Calculated properties

At the r²SCAN level, Hf$_5$BN$_4$ (I4/m) shows a width of the energy window where the principal components of Re ε differ in sign of 0.00 eV, a CIELAB chroma C*$_{ab}$ of 28, a L* value of 70, a redness (a*) of 17, a b* of 21 and a smallest principal plasma frequency ħω_p of 5.74 eV. According to HSE06, ordered Cd$_{0.5}$Zn$_{0.5}$Se$_{0.5}$S$_{0.5}$ (R3m) has a theoretical E$_g$ (direct) of 1.63 eV. As measured, Cd0.5Zn0.5Se0.5S0.5 (wurtzite, P63mc) has a band gap of 2.43 eV (film, 300 K, optical transmission). At the PBEsol, with the gap widened to HSE06's level, InSnO$_3$ (indium tin oxide) (P$\bar{3}$1m) shows an electronic part of the relative permittivity after widening the bandgap to that of HSE06 of 4.0 and a static relative permittivity ε$_r$ with the bandgap opened to match HSE06 of 11.2. At the r²SCAN level, Sr$_3$Ga$_2$O$_6$ (strontium gallium oxide) (Cmc2$_1$) shows a volumetric mass density of 5.01 g cm⁻³, an energy above the convex hull of competing phases of 36 meV atom⁻¹ and a cohesive energy of 5.18 eV atom⁻¹. According to r²SCAN, the (10-13) surface of SrNi3Ge2 (P63/mmc) (no spin) has a work function of 3.81 eV. According to r2SCAN+rVV10, the (010) surface of Mg2CdTe3 (Cc) has a surface energy σ of 0.42 J/m2. According to r2SCAN, quasi-harmonic to first order, Ge3Si13 (P1) has a r2SCAN-calculated average linear thermal expansivity at T = 300 K of 3.5 10⁻⁶/K, a r²SCAN mean coefficient of linear thermal expansion (CLTE) between 300 and 1000 K of 4.5 10⁻⁶/K, an average Grüneisen parameter at 300 K (r2SCAN) of 0.59 and a constant-volume thermal pressure coefficient at 300 K from the r2SCAN functional of 0.96 MPa/K. At the r²SCAN level, Dy$_6$Pt$_2$O (dysprosium platinum oxide) (P2$_1$/c) shows an average volume per atom of 23.5 Å³/atom. According to Boltzmann equation in PET-OMat, on a structure that the potential relaxed and DFT didn't, double perovskite Ca$_2$CoTeO$_6$ (temperature: 300) has a mean relative phonon linewidth at 300 K (BTE, machine-learning potential) of 2.59 %, a relative weight of the Wigner coherence term in κ$_{lat}$ at 300 K (BTE with an ML interatomic potential) of 13.21 %, a fractional four-phonon scattering rate Γ$_4$/Γ$_{tot}$ of heat-carrying phonons at 300 K from the Boltzmann transport equation (BTE) using an ML interatomic potential of 8.2 % and a MFP below which phonons contribute 50% of κ$_{lat}$ at 300 K (ML potential, BTE) of 14.5 nm. According to r²SCAN, the Y-Ni-Pb compound Y$_{12}$Ni$_6$Pb (Im$\bar{3}$) has a rigidity modulus of 29 GPa and a tensile modulus of 76 GPa. At the r²SCAN level, YMn4In4Al4 (I4/mmm) shows a K$_0$ of 78 GPa. According to r2SCAN+rVV10, NdScSi (neodymium scandium silicide) (I4/mmm) has a K$_0$ of 74 GPa. At the HSE06 level, PbGa$_4$O$_8$ (lead gallium oxide) (C2/m) shows a theoretical E$_g$ (direct) of 3.18 eV, a volumetric mass density of 6.58 g cm⁻³ and an energy above the convex hull of competing phases of 21 meV atom⁻¹. At the r2SCANh level, BaCuSiTe$_3$ (Pc) shows a theoretical E$_g$ (direct) of 2.47 eV, a volumetric mass density of 5.28 g cm⁻³ and an energy above the convex hull of competing phases of -5 meV atom⁻¹. In experiments on BaCuSiTe3 (monoclinic), the density is 5.444 g/cm³ (from X-ray cell). At the r2SCAN+rVV10 level, Cu2InAlTe4 (I-4) shows a formation energy from the elements of -0.36 eV atom⁻¹. According to r²SCAN, the Er-Tl compound ErTl (Cmcm) has a volumetric mass density of 11.27 g cm⁻³, an energy above the convex hull of competing phases of -15 meV atom⁻¹ and a DOS at the Fermi level of 0.69 per eV per atom.